DFT results

Within HSEsol, an atomically thin sheet of ZnAl₂S₄ (zinc thioaluminate) is found to have a calculated energy gap of 0.00 eV. Within HSE06, ordered Ga₀.₅Al₀.₅N (Pmc2₁, #26) (-3% uniaxial strain along [010]) is found to have a calculated energy gap of 4.38 eV. Within PBE, an atomically thin sheet of InTe (indium monotelluride) is found to have a calculated energy gap of 1.36 eV. Within WC, Ti₂Nb₃CrN₆ (P3m1, #156) (-2% uniaxial strain along [11-20]) is found to have a calculated energy gap of 0.00 eV. SiSe₂ (silicon diselenide) (Ibam, #72) was studied in HSE06@PBE, where its calculated energy gap equals 2.38 eV. As measured, SiSe2 (phase not stated) has a band gap of 2.4 eV. Ag₆AlBi (Pmm2, #25) was studied in r2SCAN+rVV10, where its calculated energy gap equals 0.00 eV. Within HSEsol, Ga₂NP (P-6m2, #187) is found to have a calculated energy gap of 0.00 eV. P (phosphorus) (Cmce, #64) (+0.5% biaxial strain in the (010) plane) was studied in TPSS, where its calculated energy gap equals 0.00 eV. Experiment gives unstrained P (black phosphorus (orthorhombic), Cmce) a band gap of 0.33 eV (4.4 K, scanning tunneling spectroscopy). Ta₃VSe₁₀ (Amm2, #38) (at 1.5 GPa) was studied in SCAN, where its calculated energy gap equals 0.31 eV. Within r2SCAN+rVV10, InGaSeTe (P-6m2, #187) (remark: doubtful: the gap is so narrow that the bands may be crossed or inverted) is found to have a calculated energy gap of 0.13 eV. TiSiO4 (Cmmm) was studied in PBEsol, where its calculated energy gap equals 1.04 eV. Ge₂InBiTe₅ (P3m1, #156) was studied in MS2, where its calculated energy gap equals 0.00 eV. Ag₅PS₄Cl₂ (Amm2, #38) (+3% uniaxial strain along [001]) was studied in HSE06@PBE, where its calculated energy gap equals 2.62 eV. Experimentally, unstrained Ag5PS4Cl2 (Amm2) has an optical gap of 2.71 eV (at room temperature, by diffuse reflectance). Zr4HfO10 (R-3m) was studied in PBEsol, where its calculated energy gap equals 3.35 eV. CaHfNP (R3m, #160) was studied in PBE, where its calculated energy gap equals 0.00 eV. Within LDA, IrPt₂Ni₅Si₈ (Pm, #6) (+2.4% biaxial strain in the (001) plane, other dimensions held) is found to have a calculated energy gap of 0.00 eV. A sheet of GeBiSbTe4 (-1% uniaxial strain in its plane, at right angles to a shortest lattice vector) was studied in HSE06, where its calculated energy gap equals 0.57 eV. Within r2SCAN, ordered ZnS₀.₅Se₀.₅ (P-4m2, #115) is found to have a calculated energy gap of 2.02 eV. InBN₂ (Amm2, #38) was studied in LDA, where its calculated energy gap equals 0.00 eV. Pb₂Hg₃SeTe₄ (Imm2, #44) (+1.2% shear strain between [001] and [100]) was studied in PBE, where its calculated energy gap equals 0.44 eV. Within HSE06, rutile hafnium oxide is found to have a calculated energy gap of 5.55 eV. In the lab, HfO2 (monoclinic, P21/c) shows a band gap of 5.7 eV. Within r2SCAN, SnGeSi₂O₈ (P3, #143) is found to have a calculated energy gap of 4.12 eV. CdZn3S2Se2 (P3m1) was studied in PBEsol, where its calculated energy gap equals 1.22 eV. Within PBEsol, W₃GeSi₅ (Cm, #8) (+4.5% shear strain between [001] and [010]) is found to have a calculated energy gap of 0.00 eV. Sn₂PtSe₆ (P-3m1, #164) (+2.4% uniaxial strain along [11-20], other dimensions held) was studied in LDA, where its calculated energy gap equals 0.00 eV. CdAs (P6₃/mmc, #194) was studied in optB86b-vdW, where its calculated energy gap equals 0.00 eV. CaHgF₂I₂ (R-3m, #166) was studied in PBE0@PBE, where its calculated energy gap equals 4.43 eV. ordered Cd₀.₅Zn₀.₅S (P6₃mc, #186) (+2% biaxial strain in the (10-10) plane, other dimensions held) was studied in PBEsol, where its calculated energy gap equals 1.12 eV. Within LDA, Pd₃Cd₃Sb₂ (Pm, #6) (+3% biaxial strain in the (010) plane) is found to have a calculated energy gap of 0.00 eV. Within r2SCAN, Li₂Eu (Fd-3m, #227) is found to have a calculated energy gap of 0.00 eV. Within PBE0, CdGeSi₂O₇ (C2, #5) (on the lattice of CdSnSi2O7) is found to have a calculated energy gap of 4.29 eV. Within B3LYP, ZrSe₂ (zirconium diselenide) (P4₂/nmc, #137) is found to have a calculated energy gap of 1.56 eV. In experiments on ZrSe2 (C6 (CdI2 type), P-3m1), the optical gap is 1.2 eV (298 K).